* cubic FeCo2Si [Fm-3m, #225]: TASK N(E) within ~0.4 eV of E_F 0.202 states/eV per atom, near-E_F spin polarization 29.84 %, largest atomic spin magnetic moment 3.176 μB; vs experiment: ordered moment 2.6 μB (L2_1 full Heusler, for Fe, 300 K, XMCD at L2)